First-principles data

orthorhombic Hg2Rb (space group Imma), (100) face, 10.6-Å-thick slab; PBEsol; mean nearest-neighbour (NN) spacing 3.242 angstrom; extent of the slab's atomic coordinates along the surface normal 7.988 angstrom; shortest nearest-neighbor distance 3.012 angstrom
Sc3YAl2N6 (space group C2), Cd substituting for Al (6-fold site), 1 in 6; PBE0; calculated HOMO-LUMO energy gap ΔEHL 0.000 eV
orthorhombic NbZr2CN2 (space group Imm2), (010) face, 6.8-Å-thick slab; LDA; average DOS within approximately ±0.2 eV of the Fermi level 0.305 states/eV per atom
hcp nickel (space group P63/mmc); PBEsol; magnetic moment 0.67 μB/atom [measured: Ni (fcc, Fm-3m): saturation moment per atom = 0.6 μB]
PdNiGe (space group P4/nmm), (100) surface, 3.6 Å film; PBE; calculated bandgap 0.00 eV
SbVTe2Se2, ultrathin sheet; PBE; work function 5.01 eV
HfZrTi2Si4 (space group P-1), Ga substituting for Si (next to 1 Hf, 2 Si, 4 Ti and 2 Zr), 1 in 16; r2SCAN; average DOS within approximately ±0.4 eV of the Fermi level 0.350 states/eV per atom
trigonal WSi3C4 (space group P3m1), (11-20) face, 4.7-Å-thick slab; PBE; work function 4.77 eV
orthorhombic scandium tantalate (ScTaO4) (space group Cmmm), (100) face, 10.0-Å-thick slab; PBEsol; E_vac − E_VBM 6.34 eV
trigonal ZnCd3Se4 (space group P3m1), (11-20) face, 8.4-Å-thick slab; PBEsol; surface energy γ 0.28 J/m^2
orthorhombic NaGeNO (space group Pca21); PBEsol (remark: without LO-TO splitting); top zone-centre optical mode 830 cm⁻¹
LuCrO3 (space group Pnma), (100) surface, 8.2 Å film; PBEsol (remark: not the ground state); EA 3.62 eV
orthorhombic PtSi (space group Pnma), (100) surface, 5.6 Å film; PBE; work function 5.03 eV [measured: PtSi (Pnma): work function = 4.97 eV]
HfTaSSe3 (space group Cm), sheet, 2 layers; vdW-DF; average DOS within approximately ±0.2 eV of the Fermi level 0.356 states/eV per atom
monoclinic Ni3Pd2 (space group C2/m); PBEsol; magnetic moment 0.56 μB/atom
2H-aluminum phosphide, (11-20) face, 7.8-Å-thick slab; PBEsol+D3(BJ); E_vac − E_VBM 5.88 eV
trigonal GaInSSe (space group P3m1), neutral In self-interstitial, 32-atom supercell, elemental reference states; PBE+D3 (remark: doubtful: it includes the strain energy of another functional's geometry); E_f 1.54 eV
triclinic Al4InSb5 (space group P1), neutral Sb vacancy defect (site 3 of 5), cell size N_atoms = 30; PBE+D3(BJ) (remark: doubtful: the moment doesn't fit the electron count, so bands are partly filled on this k-mesh); total magnetic moment per cell 0.778 μ_B; largest atomic spin magnetic moment 0.059 μ_B
fluorite-type Sn2Pt, (111) face, 11.3-Å-thick slab; LDA; surface energy γ 0.70 J/m^2
antiferroelectric orthorhombic lead hafnate, neutral Hf vacancy defect, 40-atom supercell, elemental reference states; vdW-DF-C09 (remark: doubtful: it includes the strain energy of another functional's geometry); E_f 15.40 eV
monoclinic Na5Cl4Br (space group C2/m), Li atom occupying a Na lattice site (site 3 of 3), substituted fraction x = 1/15; LDA (remark: doubtful: it includes the strain energy of another functional's geometry); ΔE_sub 0.02 eV
anatase titanium dioxide (space group I41/amd); PET-MAD-S 1.6 (machine-learned potential); cell volume per atom 11.3 Å³/atom [measured: volume = 11.36 Å³/atom (diffraction)]
D023-ZrGa3 (space group I4/mmm), (100) surface, 4.0 Å film; PET-OMat-S (machine-learned potential); surface energy γ 1.23 J/m^2
orthorhombic AlGa2PAs2 (space group Imm2); PBEsol+D3(BJ); cell volume per atom 21.6 Å³/atom
PbSnSe2 (space group P4/nmm), neutral Sn-on-Pb antisite, 32-atom cell, from the pure elements; PBE (remark: doubtful); E_f 0.27 eV
beta-tungsten, (111) face, 6.9-Å-thick slab; PBEsol; average DOS within approximately ±0.2 eV of the Fermi level 1.010 states/eV per atom
trigonal Al5GaAs6 (space group P3m1); RPBE; calculated widest gap in the density of states around EF 1.304 eV; calculated HOMO-LUMO energy gap ΔEHL 1.304 eV
monoclinic Sn4Cu3Au (space group C2/m); r2SCAN; formation energy per atom -0.03 eV atom⁻¹
chalcopyrite silver gallium selenide, (110) face, 8.6-Å-thick slab; PW91; E_vac − E_VBM 5.73 eV
Sn3Si (space group P-4m2); PBEsol; cell volume per atom 30.7 Å³/atom
cubic Cu2Mg (space group Fd-3m), neutral antisite Mg on the Cu sublattice, cell size N_atoms = 24; vdW-DF2; average DOS within approximately ±0.4 eV of the Fermi level 0.367 states/eV per atom
hexagonal CuCo3 (space group P-6m2), Ni atom occupying a Co lattice site (next to 12 Co), 3.7% Ni substitution; PBE; cell length a 2.498 angstrom; cell parameter along the c axis 8.225 angstrom; average bond length at the dopant site (12 nearest neighbors) 2.479 angstrom; relative variation of the volume per atom -0.220 %